Sc4CoZnGa2 (R-3m); r²SCAN; net magnetization: 0.1 μB/atom
GeAs (I4mm); SOGGA; mean atomic volume: 20 Å^3/atom
BaSrMg6Ag4 (Pmmm), periodic 1/1 multilayer; LAK (remark: doubtful: it includes the strain energy of another functional's geometry); E_form: -0.1 eV/atom
VSe2H, sheet, two layers, parallel, Se over V; LDA; CBM depth below vacuum: 4.6 eV
LaNi2In (Pmma); PBEsol; E_form: -0.4 eV/atom
PtCoO2 delafossite; RPA@r2SCAN; E_form: -0.9 eV/atom
AgPO2 (Pm); r2SCAN+D3(BJ); direction-averaged hole mass mh (harmonic mean): 0.463 mₑ
wurtzite GaP (P63mc); OFR2; calculated energy band gap: 1.5 eV [expt.: GaP (P63mc): band gap 2.19 eV (nanostructure, film, 10 K, photoluminescence excitation)]